Formula	Space group	Functional	Volume [Å³ per atom]	experiment
MnCr2O8	P-3	r2SCAN+rVV10	13	-
Sc2InN	P63/mmc	DFT (PBEsol)	17	-
magnesium zinc sulfide (MgZn₂S₃)	Fdd2, #43	DFT (r2SCAN)	21	-
intermetallic HfPd	Cmcm, #63	DFT (r2SCAN)	18	-
tin iridium selenide (SnIrSe)	P2₁/c, #14	DFT (r2SCAN)	20	-
scandium tungsten silicide (ScWSi)	Pnma, #62	r2SCAN+rVV10	17	-
titanium niobium silicide (TiNb₂Si₆)	C222, #21	DFT (r2SCAN)	14	-
Ag₈MoSb₇S₈	P1, #1	r2SCAN+rVV10	24	-
barium tantalum oxide (Ba₂TaO₄)	I4/mmm, #139	DFT (r2SCAN)	16	-
Ba3TiS5	I4/mcm	DFT (r2SCAN)	28	volume = 27.40 Å³/atom (diffraction)
CsHgBrCl₂	P4/mmm, #123	DFT (r2SCAN)	32	-
CsCl-type VTc	-	DFT (r2SCAN)	14	volume = 13.84 Å³/atom (diffraction)